- MoW$_{3}$O$_{12}$ [P4mm]: PBE unit cell dimension a 5.348 Å, c 8.046 Å
- Lu2Pd2In [P4/mbm]: PET-OMat-S (machine-learned potential) V/N 21 Å³/atom
- ZrBi$_{2}$PbO$_{6}$ [R3]: LDA unit cell dimension a 5.980 Å, c 14.61 Å
- InCu$_{2}$AlO$_{4}$(11-20) [P-3m1], d$_{slab}$ = 4.7 Å: HSE06 EA 3.7 eV
- AsPTe$_{3}$ [C2/m], two-dimensional crystal, layer count 3: r2SCAN+D3(BJ) VBM depth below vacuum 4.6 eV
- Ta3Sn [Pm-3n]: PBEsol V/N 18 Å³/atom; vs experiment: volume = 18.36 Å³/atom (diffraction)
- Al$_{2}$Ti [I4$_{1}$/amd], Mo substituting for Ti (Mo$_\text{Ti}$), sublattice concentration 1/8: PBEsol density of states N(E) averaged over approximately E$_{F}$ ± 0.4 eV 0.498 states/eV per atom
- GaAlAg$_{2}$O$_{2}$Se$_{2}$ [Pm]: LDA computed electronic band gap 0.0 eV
- NiPtSi$_{2}$ [Pmn2$_{1}$]: WC ΔE$_{f}$ -0.6 eV atom⁻¹
- Ga$_{2}$AsP(010) [Cm], d$_{slab}$ = 5.9 Å: PBE+D3(BJ) EA 4.5 eV
- purple plague (AuAl$_{2}$), (111) surface plane, d$_{slab}$ = 13.9 Å: LDA work function Φ 4.5 eV
- KNaSbNbO6 [F-43m], neutral Na-on-Nb antisite, 40-atom cell, from the pure elements: PBE formation energy 11.9 eV
- cubic strontium titanium trioxide [Pm-3m], neutral Ti vacancy (V$_\text{Ti}$), periodic cell with 35 atoms: PBEsol total spin magnetic moment of the cell 4 μB, max. atomic spin moment m$_{s}$ 0.299 μB
- In2S3 [R-3c], (10-11) surface, 8.2 Å film: PBE VBM depth below vacuum 6.7 eV
- alpha-elemental iron: SevenNet-0 (machine-learned potential) V/N 12 Å³/atom; vs experiment: volume = 11.73 Å³/atom (diffraction)
- HfTi2N3 [P-3m1]: vdW-DF (remark: doubtful: it includes the strain energy of another functional's geometry) ΔE$_{f}$ -1.9 eV atom⁻¹
- Bi2S3, Sb substituting for S (3-fold site) in a sheet, 1 in 18: LDA total spin magnetic moment of the cell 1 μB, max. atomic spin moment m$_{s}$ 0.689 μB
- Ag2CO3 [P21/m]: SevenNet-l3i5+D3(BJ) (machine-learned potential) V/N 13 Å³/atom; vs experiment: volume = 12.57 Å³/atom (diffraction)
- SnPbGe2Si20 [P1]: PBE computed electronic band gap 0.2 eV
- TiHfS$_{4}$ [P2/m], two-dimensional crystal, layer count 2: HSEsol (remark: doubtful: the step to a band edge, which was taken from another method's bands, may not hold here) computed direct gap E$_{g}$,dir 1.010 eV
- In2AlGaO6 [R3, no. 146]: LDA low-frequency dielectric constant 13
- molybdenum mononitride [P6$_{3}$/mmc], neutral interstitial O (O$_\text{i}$), periodic cell with 32 atoms: RPBE density of states N(E) averaged over approximately E$_{F}$ ± 0.4 eV 0.415 states/eV per atom
- 4H-germanium, P substitutional (P$_\text{Ge}$) (site 1 of 2), P doping level: 3.12%: MS2 computed energy gap between occupied and unoccupied states 0.000 eV
- Si$_{3}$GeSn$_{2}$(100) [Imm2], film thickness: 8.2 Å, termination: H: PBEsol surface formation energy with respect to the bulk and H$_{2}$ molecules 0.230 J/m2